Crystal & Symmetry & experiment & Functional & Remark & Volume per atom [A^3/atom] \\
\hline
Pd₃V₂ & I4/mmm & - & DFT-PBEsol & - & 13.8 \\
Cu2Au3Sn & P1 & - & DFT (LDA) & doubtful: the cells may differ in a second way, such as a distortion that only some of them made, so their differences needn't come from the stated change & 15.7 \\
MgO₁₆P₄Sn₂Zn & C2/m & - & DFT (r2SCAN) & - & 11.4 \\
CCoLa & P2₁/c & - & r2SCAN+rVV10 & - & 15.4 \\
Al₃Au₂Sc₃Zn & Cm & - & DFT (r2SCAN) & - & 18.0 \\
rock-salt aluminium phosphide & Fm-3m & - & DFT-PBEsol & - & 16.0 \\
Fe₂Ge₃Nb₂Sc₂Si & Cm & - & r2SCAN+rVV10 & - & 15.7 \\
Cd₂ORb₂S₂ & P-1 & - & hybrid DFT (HSE06) & - & 25.8 \\
As₂GeNi₅ & Immm & - & r2SCAN+rVV10 & - & 12.5 \\
Au₃Ba₂In₉Sr & Fmm2 & - & DFT-PBEsol & - & 26.6 \\
Bi₂Cs₄CuK & R-3m & - & PBEsol+D3(BJ) & - & 39.9 \\
ordered Zr₀.₇₅Ti₀.₂₅As & P3m1 & - & DFT-PBEsol & - & 19.1 \\
Nb3Co2Cu & P4/mmm & - & DFT (r2SCAN) & - & 14.2 \\
AgHg2InSe3S & Cm & - & PET-MAD-S 1.6 (machine-learned potential) & - & 27.9 \\
TaNb5Co4Cu2 & I4/mmm & - & hybrid DFT (HSE06) & - & 14.1 \\
Ag₂S₅Sb₂Se & Cm & - & DFT-PBEsol & - & 24.0 \\
Au₃InSc₄ & C2/m & - & DFT (r2SCAN) & - & 20.1 \\
LuPo₂Tl & R-3m & - & DFT (r2SCAN) & - & 36.1 \\
AlBNP & P3m1 & - & DFT (r2SCAN) & - & 11.4 \\
Fe3PtN & Pm-3m & - & TM & - & 11.2 \\
Rh₅Ti & Cmmm & - & DFT (r2SCAN) & - & 13.9 \\
TiRh3Au5 & Imm2 & - & PET-OMat-S (machine-learned potential) & - & 16.3 \\
Mg2Pd4In3 & P-3m1 & - & DFT-PBEsol & - & 17.2 \\
Nb4N3 & Fmmm & - & HSEsol & - & 11.5 \\
Cd₂Li₃Rb₃S₆Zn & F222 & - & DFT (r2SCAN) & - & 23.4 \\
Y2Cu2Ge & C2/m & - & DFT-PBEsol & - & 18.9 \\
Na2Li2CaBi2 & R-3m & - & DFT (r2SCAN) & - & 26.5 \\
AuIn₂Mg₂PdZr₂ & P-4m2 & - & PET-OMat-S (machine-learned potential) & - & 20.1 \\
pyrite-type PbO2 & Pa-3 & PbO2 (P42/mnm): volume = 13.88 Å³/atom (diffraction) & DFT-PBEsol & - & 12.8 \\
GeCr2VSeS5 & P1 & - & DFT-PBEsol & - & 17.4 \\
MgNaSb & P4/nmm & volume = 27.57 Å³/atom (diffraction) & DFT (r2SCAN) & - & 27.4 \\
Cs2HfBr5I & I4mm & - & vdW-DF-cx & - & 36.5 \\